DFT results

Formula & Space group & Case & Theory & Remark & Result & measured \\
\hline
WSSe & P3m1 & neutral Se vacancy (site 4 of 4), 36-atom cell & PBE+D3(BJ) & - & calculated largest gap near E$_F$ 0.687 eV; calculated energy gap between occupied and unoccupied states 0.687 eV & WSSe (P3m1): optical gap = 1.89 eV (film, 1 layer, 4 K, reflectance contrast and photoluminescence) \\
YSc$_2$InN$_4$ & I-4m2, no. 119 & point defect V$_\text{Y}^{0}$, calculated in a cell of 32 atoms & DFT-PBE & doubtful: the moment doesn't fit the electron count, so bands are partly filled on this k-mesh & total spin moment m$_s$ of the cell 1.161 μ_B; maximum site-projected spin moment 0.106 μ_B & - \\
beta-GaN & - & (110) facet, t$_{film}$ = 11.3 Å & PET-OMat-S (machine-learned potential) & - & γ$_{surf}$ 1.7 J/m^2 & - \\
GaAlNP & P3m1, no. 156 & (11-20) facet, t$_{film}$ = 8.7 Å & HSE03 & - & calculated energy band gap 1.4 eV & - \\